We ran PBEsol on O2Ti (No. 194) and found that its atomic volume is 24.2 A^3/atom. As measured, O2Ti (P42/mnm) has a volume of 10.38 Å³/atom (diffraction).

When Pd2ScY (No. 225) is calculated with r2SCAN, the cell parameter a is 6.804 angstrom, the volumetric mass density is 7.312 g/cm³, the average nearest-neighbor distance is 2.946 angstrom and the shortest interatomic distance is 2.946 angstrom.